Compound & Space group & System & measured & Method & Remark & Result \\
\hline
PtPd2Ga & P4/mmm & - & - & PET-OMat-S (machine-learned potential) & - & elastic stiffness constant C44 70.49 GPa; Hill-averaged Poisson ratio 0.379; polycrystalline longitudinal sound velocity 4.245 km s⁻¹; speed of sound (shear waves, polycrystal) 1.875 km s⁻¹; Debye temperature derived from elastic moduli 254.7 K \\
Pb3CdSnTe5 & R3m & R3m order with 21% unlike pairs & - & DFT-r2SCAN & - & total energy minus that of the R3m configuration in which 29% of pairs are unlike 1.060 meV atom⁻¹ \\
Pu2SOF2 & P-4m2 & P-4m2 site ordering, fraction of unlike pairs = 67% & - & DFT-HSE06 & doubtful & calculated band gap 2.40 eV \\
SbSeBr & P3m1 & - & SbSeBr (SbSI type, Pnma): band gap 1.84 eV & HSEsol & - & calculated band gap 1.29 eV \\
SrPbO3 & I4/mcm & - & - & r2SCAN-L & - & CBM effective mass 0.24 mₑ \\
HfZrMo4O16 & Pm & -0.8% biaxial strain in the (001) plane & - & DFT-r2SCAN & - & length of lattice vector a 7.256 Å; unit-cell edge length b 5.844 Å; unit-cell parameter c 9.223 Å; density 3.862 g cm⁻³; mean NN distance 1.784 Å; smallest first-neighbour distance of molybdenum 1.697 Å \\
AgAuGa2Te8 & P-1 & - & - & DFT-PBEsol & - & density 7.817 g cm⁻³; mean NN distance 2.784 Å; length of lattice vector a 6.647 Å; unit-cell edge length b 6.689 Å; unit-cell parameter c 8.286 Å; mean bond length between the Ga site and its 6 nearest neighbours 2.831 Å \\
TiMn2Fe5 & I4/mmm & +1.5% biaxial strain in the (001) plane & - & DFT-r2SCAN & doubtful & calculated band gap 0.00 eV \\
SiF4 & C2/c & - & SiF4 (I-43m): volume 15.83 Å³/atom (diffraction) & r2SCAN+D3(BJ) & doubtful: two programs disagree under rev-vdW-DF2 & volume 13.1 Å3/atom \\
Cs2SrClI3 & Immm & at the lattice parameters of Cs2CaClI3 & - & DFT-HSE06 & - & calculated direct band gap 5.042 eV \\
Ca4PbBi2O2 & Pmm2 & - & - & LAK & - & volume 26.0 Å3/atom \\
RhNiPt2Al4 & Imm2 & -2.4% strain applied along the [010] axis & - & DFT-r2SCAN & doubtful: the k-mesh, or the interpolation on it, may be too coarse & strain energy E_s 0.193 meV atom⁻¹; applied uniaxial stress (σ > 0 for tension) -0.299 GPa \\